Simulation summary

| formula | symmetry | theory | result | experiment |
|---|---|---|---|---|
| NiCrO4 (nickel(II) chromate) | Cmcm | HSE06 | net magnetic moment 0.00 μB/atom | - |
| LiFe4P | I422 | r²SCAN | calculated band gap 0.00 eV | - |
| YAl3Si | P3m1 | GGA-PBE | volume 21.2 Å³/atom | - |
| CdAs2O6 (cadmium metaarsenate) | P-31m | r²SCAN | volume 11.1 Å³/atom | volume 10.91 Å³/atom (293 K, diffraction) |
| Sr2CoO3F | P4/nmm | GGA-PBE | largest atomic moment 2.00 μB; magnetisation 0.00 T; size of the spin polarisation at Fermi level 0.0 %; lead of parallel spins over the best other order -81 meV per magnetic atom | Sr2CoO3F (alloy, I4/mmm): ordered moment 3.18 μB (for Co, 3 K, neutron powder diffraction) |
| Cu2TiF8 | P-1 | r²SCAN+U | formation energy -2.59 eV/atom | - |
| Ra2MnCl6 | R-3 | r²SCAN+U | calculated least direct gap 4.23 eV | - |
| LiAs4O6Cl | R-3m | DD-r²SCANH with spin-orbit coupling | excess of the least direct gap over the band gap by DD-r2SCANH 0.15 eV | - |